Simulation summary

hybrid DFT (HSE06) run on Cu2GeSe3 in Cmc21, -0.5% biaxial strain in the (010) plane finished: V/N = 21.8 Å^3/atom; vs expt.: unstrained Cu2GeSe3 (Cc): volume = 21.48 Å³/atom (293 K, diffraction)
DFT (PBEsol) run on Cd4SSeTe2 in P-4m2, No. 115 finished: ΔHf = -0.46 eV per atom
TM run on PbPtO4 in I41md finished: calculated smallest direct gap = 0.458 eV
vdW-DF-cx run on CuHfF6 (copper hafnium fluoride) in R-3, No. 148 finished: near-Fermi-level density of states (DOS, window half-width ≈ 0.2 eV) = 0.511 states/eV per atom, spin polarization P close to the Fermi level = -100 %, largest local magnetic moment (spin contribution) = 0.749 Bohr magnetons
PET-OMat-S (machine-learned potential) run on Sn3Ge3Se5Te in P4mm, +0.8% biaxial strain in the (001) plane finished: V/N = 27.0 Å^3/atom
DFT (r2SCAN) run on A15 V3Pd in Pm-3n, No. 223, under +3.38% shear between [001] and [110] finished: average nearest-neighbor distance = 2.457 Å, shortest V nearest-neighbour distance = 2.391 Å, maximum distance from V to its first-shell neighbors = 2.988 Å
DFT (PBEsol) run on Ti-Fe-Sn compound TiFe2Sn in P4/mmm, No. 123 finished: V/N = 13.3 Å^3/atom; vs expt.: TiFe2Sn (Fm-3m): volume = 14.01 Å³/atom (diffraction)
MACE-MPA-0 (machine-learned potential) run on ZrTa3O6 in R-3 finished: bulk modulus B = 126 GPa
hybrid DFT (HSE06) run on PbCd4S3Se2 in I4mm (remark: doubtful: it includes the strain energy of another functional's geometry) finished: ΔHf = -0.55 eV per atom
hybrid DFT (HSE06) run on Ba2Sr2Se3Te in I4/mmm, No. 139, P = 4 GPa finished: unit-cell edge length a = 6.421 Å, cell length c = 12.70 Å, calculated density = 5.165 g cm⁻³, average nearest-neighbor distance = 3.141 Å, shortest Ba nearest-neighbour distance = 3.175 Å, maximum distance from Ba to its first-shell neighbors = 3.211 Å
r²SCAN+SOC run on La4FeCuCo2Ge8 in Cm, -4.5% biaxial strain in the (001) plane, other dimensions held finished: near-Fermi-level density of states (DOS, window half-width ≈ 0.4 eV) = 0.467 states/eV per atom
optB88-vdW run on Pb2Sb2S3Po2 in P-3m1, No. 164 finished: V/N = 29.6 Å^3/atom